| crystal | space group | system | experiment | functional | remark | result |
|---|---|---|---|---|---|---|
| orthorhombic YAu3 | Pmmn, No. 59 | - | - | vdW-DF2 | - | a-axis lattice constant 5.172 Å; lattice parameter b 6.666 Å; length of lattice vector c 5.274 Å |
| rock-salt KCl | Fm-3m | - | longitudinal speed of sound = 3.933 km/s (rock salt, 295 K, Hill average from single-crystal elastic constants, ultrasonic pulse), transverse speed of sound = 2.17 km/s (from the shear modulus and density), Debye temperature = 233 K | RPBE | - | P-wave velocity 3.66 km s⁻¹; speed of sound (shear) 2.12 km s⁻¹; θ_Debye 212 K |
| trigonal lithium strontium hexafluoroaluminate (LiSrAlF6) | P-31c, No. 163 | - | - | revPBE+D3 | - | formation energy from the elements -3.53 eV/atom |
| cadmoselite (cadmium(II) selenide) | - | at the r2SCAN+rVV10 geometry | band gap = 1.74 eV (α, 298 K) | QSGW | - | theoretical electronic band gap 2.33 eV |
| AlB2-type titanium diboride | - | - | volume = 8.55 Å³/atom (diffraction) | B3LYP | - | volume per atom 8.6 Å^3/atom |
| layered lithium cobalt dioxide | R-3m, No. 166 | - | - | r2SCAN | - | atomization energy per atom 4.73 eV/atom |
| pyrochlore yttrium dititanate | Fd-3m, No. 227 | - | - | HSEsol | - | theoretical electronic band gap 4.57 eV |
| orthorhombic Cs4Ge(P2Se6)2 | Pca21, No. 29 | - | - | PBEsol | it relaxed far from the starting structure | formation energy from the elements -0.56 eV/atom |
| orthorhombic TlHgCl3 | Pnma, No. 62 | - | a = 9.16, b = 4.355, c = 14.04 Å (powder X-ray diffraction, on the paper's own axes) | optB86b-vdW | - | a-axis lattice constant 9.024 Å; lattice parameter b 4.314 Å; length of lattice vector c 14.083 Å |
| rock-salt stannous telluride | - | - | shear modulus = 20.8 GPa (isotropic average of measured elastic constants), Young's modulus = 51.2 GPa (ultrasonic pulse echo), Poisson's ratio = 0.267 (isotropic average of measured elastic constants), C11 = 112.5 GPa (298 K), C44 = 11.72 GPa (298 K) | r2SCAN | - | aggregate shear modulus 30.4 GPa; E_iso 74.0 GPa; Poisson's ratio (polycrystalline average) 0.218; C11 126 GPa; C33 126 GPa; C44 18.2 GPa |
| RTP (RTP) | - | - | - | HSE06+D3 | - | formation energy from the elements -2.78 eV/atom |
| orthorhombic sodium nitrite (NaNO2) | Imm2, No. 44 | - | formation enthalpy = -359 kJ/mol (rhombic, 298 K) | MS2 | - | formation energy from the elements -0.87 eV/atom |
| tetragonal PtHg2 | P4/mmm, No. 123 | - | formation enthalpy = -5.5 kcal/mol, or -0.0795 eV/atom | vdW-DF2 | - | formation energy from the elements 0.17 eV/atom |
| cubic elemental sodium (Na) | Im-3m, No. 229 | - | volume = 39.49 Å³/atom (293 K, diffraction) | BLYP | - | volume per atom 37.2 Å^3/atom |
| perovskite europium manganite | - | - | - | LDA | - | C33 293 GPa; C44 96.6 GPa; C66 96.2 GPa |
| wolframite-type manganese(II) molybdate | - | - | - | PBE0 | - | theoretical electronic band gap 3.55 eV |
| Ti2InC | P63/mmc | - | - | HSEsol | - | C33 293 GPa; C44 104 GPa; C66 131 GPa |
| alpha-iron tetraphosphide | - | geometry optimized with r2SCAN | band gap = 0.32 eV (monoclinic, 300 K, thermal gap, twice the resistivity activation energy, resistivity vs temperature) | r²SCAN with independent particles and HSE06's gap, where absorption reaches 1 per μm | by direct transitions alone, 0.26 eV above the indirect gap | theoretical optical energy gap 2.31 eV |
| orthorhombic CsErZnSe3 | Cmcm, No. 63 | - | volume = 29.45 Å³/atom (153 K, diffraction) | RPBE | - | volume per atom 32.8 Å^3/atom |
| orthorhombic Gd4GaSbS9 | Aea2, No. 41 | geometry optimized with r2SCAN | band gap = 2.41 eV (orthorhombic) | B3LYP | - | theoretical minimum vertical gap between the valence and conduction bands 3.60 eV |
| cubic CoPt3 | Pm-3m, No. 221 | - | - | PBE | - | K0 231 GPa |
| Heusler Ru2HfSn | - | - | - | r²SCAN, corrected for spin-orbit coupling | - | formation energy from the elements -0.69 eV/atom |
| TiS3 | P21/m | - | band gap = 1.07 eV (optical absorption) | HSE06 | - | theoretical electronic band gap 1.04 eV |
| alpha-BeH2 | Ibam | - | - | HSE06, Reuss's bound, as under hydrostatic pressure | - | K0 24 GPa |